Simulation summary

We ran PET-MAD-S 1.6 (machine-learned potential) on Sc3InN4 in I4/mmm and found that its shear modulus (Hill average) is 138.5 GPa, its Young's modulus (Hill average) is 333.9 GPa, its elastic constant C11 is 351.0 GPa, its elastic constant C12 is 103.6 GPa, its elastic constant C13 is 113.5 GPa and its elastic constant C33 is 339.3 GPa.
When ZB indium(III) phosphide is calculated with rSCAN, the volume is 26 Å³/atom. When it is measured, the volume is 25.41 Å³/atom (diffraction).
When Na3CuO2 in Ibam is calculated with DFT (PBE), the calculated smallest direct gap is 1.243 eV.
When InAl2AsSb2 in Cm is calculated with DFT-LDA, the bulk modulus is 57 GPa.
We ran rev-vdW-DF2 on MoSeTe in P-6m2 and found that its lattice constant a is 3.416 Å, its lattice constant c is 13.54 Å, its density is 7.345 g/cm³, its mean distance to the nearest neighbour is 2.638 Å, its shortest distance from Se to its first shell of neighbours is 2.565 Å and its longest distance from Se to its first shell of neighbours is 2.565 Å.
We ran DFT (PBEsol) on Zn3InAlO6 in R3m (+1% uniaxial strain along [0001]) and found that its volume is 11 Å³/atom.
We ran PET-OMAD-S (machine-learned potential) on zinc blende germanium carbide (+3.6% uniaxial strain along [111], other dimensions held) (remark: without LO-TO splitting) and found that its highest zone-center phonon frequency is 643 cm-1.
When fluorite-type nickel disilicide (-1% uniaxial strain along [110]) is calculated with GFN1-xTB (tight binding), the volume is 15 Å³/atom. Experiment gives unstrained NiSi2 (Fm-3m) a volume of 13.17 Å³/atom (diffraction).
We ran SevenNet-l3i5 (machine-learned potential) on YBa2NbO6 in P4/mmm and found that its shear modulus (Hill average) is 71.67 GPa, its Young's modulus (Hill average) is 181.3 GPa, its elastic constant C11 is 263.8 GPa, its elastic constant C12 is 74.27 GPa, its elastic constant C13 is 59.25 GPa and its elastic constant C33 is 244.8 GPa. As measured, YBa2NbO6 (Fm-3m) has a Young's modulus of 217 GPa (nanoindentation).
We ran BLYP on LiIrIn2 in Fm-3m and found that its calculated band gap is 0.0 eV.
When wurtzite CdTe in P63mc is calculated with BLYP, the elastic constant C33 is 59.03 GPa, the elastic constant C44 is 10.86 GPa, the Poisson's ratio (Hill average) is 0.328, the longitudinal speed of sound in a polycrystal is 3.068 km/s, the transverse speed of sound in a polycrystal is 1.554 km/s and the elastic Debye temperature is 153.1 K. When CdTe (F-43m) is measured, the Poisson's ratio is 0.4 and the longitudinal speed of sound is 3.08 km/s. When CdTe (cubic, F-43m) is measured, the Debye temperature is 160 K. When CdTe (zincblende, F-43m) is measured, the transverse speed of sound is 1.7 km/s (300 K).
When ordered InSb0.6As0.4 in I-4m2 is calculated with SCAN, the volume is 32 Å³/atom.
When a two-dimensional structure of TiSnS4 (-3% biaxial strain in its plane) is calculated with MACE-MPA-0 (machine-learned potential), the energy relative to the unstrained cell is 18.43 meV/atom and the mean in-plane stress, positive in tension is -2.850 N/m.
We ran DFT-LDA on ordered ZnSe0.5Te0.5 in R-3m and found that its density of states within about 0.2 eV of the Fermi level is 0.321 states/eV per atom and its mean Fermi velocity is 6.429 10⁵ m/s.
When W2Co2CuAl3 in Pmmm (+0.75% biaxial strain in the (100) plane) is calculated with PET-OMat-S (machine-learned potential) (remark: doubtful: it relaxed to a cell whose proportions differ from the given one's by over 8%), the energy relative to the unstrained cell is 0.370 meV/atom and the mean in-plane stress, positive in tension is 0.500 GPa.
When breithauptite (nickel monoantimonide) (+2% uniaxial strain along [0001], other dimensions held) is calculated with DFT-LDA, the lowest optical phonon at the zone centre (negative if imaginary) is 133.7 cm⁻¹.
When ordered Mg0.4Zn0.6O in R3m is calculated with SevenNet-l3i5 (machine-learned potential), the formation energy is -1.9 eV/atom.
We ran rSCAN on ordered WReSe0.5Te3.5 in Pm (remark: doubtful: it includes the strain energy of another functional's geometry) and found that its formation energy is -0.1 eV/atom.
We ran r2SCAN meta-GGA on SrZn2N2 in P2/m and found that its volume is 15 Å³/atom.
We ran DFT (PBE) on TbMnIrAs2 in P4/nmm and found that its lattice constant a is 4.235 Å and its lattice constant c is 10.24 Å.
When VSn3S7Se in P3m1 (+2% biaxial strain in the (0001) plane) is calculated with DFT-LDA, the net magnetic moment is 0.1 μB/atom.
When SnSi3O8 in C2 is calculated with rigid-ion Morse (force field), the lowest optical phonon at the zone centre (negative if imaginary) is 87.40 cm⁻¹.
When hafnium monosilicide in Pnma (on the lattice of TiSi) is calculated with PET-OMAD-S (machine-learned potential), the lowest optical phonon at the zone centre (negative if imaginary) is 133.4 cm⁻¹.
We ran SevenNet-l3i5 (machine-learned potential) on a sheet of Ge2SSe (remark: without LO-TO splitting) and found that its highest zone-center phonon frequency is 264 cm-1.